crystal, symmetry, case, functional, remark, result, expt.
Fe2Co3Ni, P3m1, -, EAM (force field), -, softest optical mode frequency at q = 0 (negative if unstable) 56.91 cm-1, -
trigonal TaSiC2, P3m1, -, PET-MAD-S 1.6 (machine-learned potential), -, softest optical mode frequency at q = 0 (negative if unstable) 87.22 cm-1, -
rhombohedral ZrVSi2, R-3m, -, PET-MAD-S 1.6 (machine-learned potential), doubtful: it relaxed to a cell whose proportions differ from the given one's by over 8%, softest optical mode frequency at q = 0 (negative if unstable) 204.8 cm-1, -
trigonal GaAlN2, P3m1, -, PBEsol, -, softest optical mode frequency at q = 0 (negative if unstable) 181.2 cm-1; average electronic part of the relative permittivity 5.128; static refractive index n(0) averaged over directions 2.264; optical birefringence (extraordinary minus ordinary) 0.037, "Al0.5Ga0.5N (alloy, P63mc): electronic permittivity = 4.4 (film, in the basal plane, infrared ellipsometry)"
rhombohedral Sc5Al3N8, R-3m, -, SevenNet-l3i5+D3(BJ) (machine-learned potential), -, softest optical mode frequency at q = 0 (negative if unstable) 78.33 cm-1, -
rhombohedral K4CdP2, R-3m, -, SevenNet-l3i5 (machine-learned potential), -, softest optical mode frequency at q = 0 (negative if unstable) 55.44 cm-1, -
trigonal Ga3PAs2, P3m1, -, PET-MAD-S 1.6 (machine-learned potential), -, softest optical mode frequency at q = 0 (negative if unstable) 58.40 cm-1, -
cubic Ru2Cu, Fm-3m, in the Al2Cu lattice, PBE, -, softest optical mode frequency at q = 0 (negative if unstable) 32.47 cm-1, -